Computed values

Q: What does r²SCAN give for trigonal Ti2W [P-3m1] (no spin)?
A: The formation energy from the elements is 0.0 eV per atom.

Task: estimate the r²SCAN result for the (0001) rhombohedral Zr8ON10 surface [R-3m].
Answer: valence band maximum below the vacuum level 5.9 eV

Task: estimate the optB86b-vdW result for Ru11HIO47 [P1].
Answer: formation energy from the elements -0.7 eV per atom

Q: What does r2SCAN+DMFT at 600 K with a fixed double counting, paramagnetic give for hexagonal Mn9Fe11Ge12 [P-62m] (double counting: fixed, kelvin: 600)?
A: The band gap of the paramagnetic state from DMFT is 0.0 eV, the largest screened local moment along one axis from paramagnetic DMFT is 2.94 μ_B and the max. local √⟨m_z²⟩ (DMFT) is 3.25 μ_B.

Task: estimate the r²SCAN result for hexagonal ordered Ta0.5Nb0.5C [P6_3/mmc].
Answer: net magnetic moment μ 0.0 Bohr magnetons per atom

Q: What does r²SCAN give for Sc15VRu8Pt8 [F-43m]?
A: The modulus of elasticity in shear is 68 GPa and the Young's modulus is 178 GPa.

Task: estimate the r2SCAN+U result for monoclinic Ni16CoSi7O32 [Cm].
Answer: energy lowering from the most stable collinear to a non-collinear spin structure 0.0 meV per magnetic atom, frozen-geometry noncollinear (NCL) energy gain 0.0 meV per magnetic atom, E(lowest coplanar or collinear) − E(noncoplanar) 0.0 meV per magnetic atom, energy gain of the lowest magnetic state found (collinear or noncollinear) over the trial's own order 0.0 meV per magnetic atom, resultant moment per magnetic site with spin orientations relaxed 0.00 μ_B and magnetization allowing for noncollinear spins 0.00 T

Task: estimate the r²SCAN result for orthorhombic LuHf2Pt3Sn2Bi [C222_1].
Answer: V/N 22 Å³/atom

Q: What does r²SCAN give for triclinic Hf4TeO10 [P-1]?
A: The modulus of elasticity in shear is 76 GPa and the Young's modulus is 193 GPa.

Q: What does r²SCAN give for cubic CsPb26Se26F [Fm-3m]?
A: The bulk modulus is 48 GPa.

Task: estimate the r²SCAN result for monoclinic CuPd2Te2 [C2].
Answer: bulk modulus 75 GPa

Q: What does r²SCAN give for orthorhombic Sc2Hf3 [Cmcm]?
A: The bulk modulus is 84 GPa.

Q: What does r²SCAN give for the (21-30) trigonal Hf3TaWSi3N surface [P-31m]?
A: The E_surf is 2.4 J/m^2.

Q: What does r²SCAN give for Ca2NiCoN2 [P42/mnm]?
A: The density ρ is 4.25 g/cm³, the signed distance to the hull of all other phases (positive above) is 9 meV atom⁻¹, the cohesive energy Ec is 4.58 eV per atom and the DOS at the Fermi level is 0.23 per eV per atom.

Task: estimate the HSE result for delafossite CuRhO2.
Answer: calculated energy band gap 2.2 eV
In the lab, it shows a band gap of 1.9 eV (3-layer polytype, powder, absorption edge in diffuse reflectance).

Task: estimate the G0W0 with the Wannier-Mott model (from r2SCAN) result for orthorhombic CdInBr3 [Pnma] (remark: with the binding by the Wannier-Mott model).
Answer: calculated G0W0+BSE optical gap 3.33 eV and energy of the lowest-lying direct excitonic state at the G₀W₀+BSE level 3.42 eV

Task: estimate the r²SCAN result for LiTaTeO6 [R3].
Answer: stabilization energy due to electron self-trapping 0.30 eV, energy of the self-trapped electron level below the conduction band edge 1.33 eV and small electron polaron binding energy on a metal or metalloid site 0.30 eV

Task: estimate the r2SCAN+rVV10 result for the (101) surface of Ba2PtH4 [I4/mmm].
Answer: E_surf 0.7 J/m^2

Q: What does r²SCAN give for 3R-LaCuO2?
A: The elongation of the Wulff shape is 1.53, the Wulff shape flatness is 1, the Wulff area ratio A_{hkl}/A_total for the dominant form is 88 %, the area-weighted mean surface energy from the Wulff construction is 0.64 J/m^2, the formation energy of a 5-nanometer particle is -2.391 eV per atom and the Wulff shape sphericity Ψ is 0.83.

Task: estimate the r2SCAN+rVV10 result for cubic Bi12NbO20 [I23].
Answer: net magnetic moment μ 0.0 Bohr magnetons per atom

Q: What does r²SCAN give for K9Hg5TlTe5 [I-4]?
A: The density ρ is 5.16 g/cm³, the signed distance to the hull of all other phases (positive above) is 16 meV atom⁻¹ and the cohesive energy Ec is 2.02 eV per atom.

Q: What does r²SCAN give for Ti6NiCd2 [I4/mmm] (remark: the magnetic order is undecided)?
A: The net magnetic moment μ is 0.0 Bohr magnetons per atom.

Q: What does r2SCAN+rVV10 give for cubic Sc3Te3Se [I4_132]?
A: The formation energy from the elements is -1.5 eV per atom.

Task: estimate the r2SCAN+rVV10 result for orthorhombic SrPr2Sc2O7 [Cmc2_1] (remark: 4f moments left out).
Answer: net magnetic moment μ 0.0 Bohr magnetons per atom

Q: What does r²SCAN give for Y3IrO [Cmcm]?
A: The net magnetic moment μ is 0.0 Bohr magnetons per atom.

Task: estimate the r2SCAN+rVV10 result for BiTeSe [C2/m].
Answer: V/N 32 Å³/atom

Q: What does r²SCAN give for the (130) surface of In18MoN20 [Pmn21]?
A: The E_surf is 1.4 J/m^2.

Task: estimate the r2SCAN+rVV10 result for triclinic Ag7Hg4AlSn3MoTe8Se8 [P1].
Answer: bulk modulus 36 GPa

Task: estimate the r2SCAN+rVV10 result for monoclinic CsAgHfSe2S [P2_1/m].
Answer: density ρ 6.15 g/cm³, signed distance to the hull of all other phases (positive above) 35 meV atom⁻¹ and cohesive energy Ec 4.49 eV per atom

Task: estimate the r2SCAN, at 0 K, by one route result for monoclinic ordered Sr0.25Ca0.75HfO3 [Pm].
Answer: spontaneous electric polarisation (Ps) 2.1 μC/cm²

Q: What does r²SCAN give for interstitial H in YScMg7Sn [P4/mmm]?
A: The volume change on inserting one H atom is 7.5 Å3 and the Δμ_tot of the cell upon incorporation of a single H atom is 3.34 μ_B.

Task: estimate the r2SCANh result for Al3TiN4 [Pmn21].
Answer: calculated minimum vertical gap between the valence and conduction bands 1.39 eV, density ρ 3.51 g/cm³ and signed distance to the hull of all other phases (positive above) 214 meV atom⁻¹